Pt3Se2Te4 (Cm) by PBE => lattice constant a 12.72 Å, lattice constant b 3.996 Å, lattice constant c 8.786 Å, density 9.362 g/cm³, mean distance to the nearest neighbour 2.641 Å, β of the conventional cell 95.24 °
Ge13Si3 (P3m1), arsenic atom occupying a germanium lattice site (site 1 of 13), dopant: As, 7.69% by PBEsol => lattice constant a 4.011 Å, lattice constant c 25.88 Å, mean distance from the doped site to its 4 nearest neighbours 2.450 Å, change in volume per atom 0.835 %
Pd2CaGe2 (I4/mmm) by PBE => lattice constant a 4.352 Å, lattice constant c 10.19 Å, density 6.848 g/cm³, mean distance to the nearest neighbour 2.686 Å, shortest distance between two atoms 2.525 Å [experiment: a = 4.322, c = 9.967 Å (ThCr2Si2-type tetragonal, 300 K, powder XRD)]
NbSF2 (P4/mmm), tantalum atom occupying a niobium lattice site, 1 of 8 replaced by PBEsol => lattice constant a 4.052 Å, lattice constant c 4.677 Å, mean distance from the doped site to its 4 nearest neighbours 1.995 Å, change in volume per atom -0.032 %
TiHf3S5Se3 (P3m1), niobium atom occupying a titanium lattice site, 1 of 4 replaced by PBE+D3(BJ) => lattice constant a 3.593 Å, lattice constant c 23.40 Å, mean distance from the doped site to its 6 nearest neighbours 2.552 Å, change in volume per atom -0.068 %
8H-ZnS (P63mc) by PBE => lattice constant a 3.846 Å, lattice constant c 25.15 Å [experiment: a = 3.82, c = 24.96 Å (8H)]
Cu3Ca2SrO6 (P2/m) by PBE => lattice constant a 5.518 Å, lattice constant b 3.297 Å, lattice constant c 8.719 Å
heazlewoodite (nickel subsulphide), -3% biaxial strain in the (0001) plane by PBE => lattice constant a 5.551 Å, lattice constant c 7.313 Å [experiment: unstrained Ni3S2 (heazlewoodite, R32): a = 5.74, c = 7.14 Å]
Ge4SSe2Te (R3m) by PBE => lattice constant a 4.001 Å, lattice constant c 41.66 Å
3C-silicon carbide (F-43m), nitrogen atom occupying a carbon lattice site, 1 of 16 replaced by PBEsol => lattice constant a 4.348 Å, mean distance from the doped site to its 4 nearest neighbours 1.916 Å, change in volume per atom -0.789 %
GaInSeTe (R3m), iodine atom occupying a tellurium lattice site, (0001) biaxial strain ε∥ = -1.5% (ordered-cell indexing), 25% I by PBE+D3(BJ) => lattice constant a 3.999 Å, lattice constant c 25.09 Å, mean distance from the doped site to its 3 nearest neighbours 2.848 Å, change in volume per atom 0.207 %
AlGa2PAs2 (I-4m2) by PBEsol => lattice constant a 3.956 Å, lattice constant c 16.77 Å, density 4.395 g/cm³, mean distance to the nearest neighbour 2.412 Å, shortest distance between two atoms 2.381 Å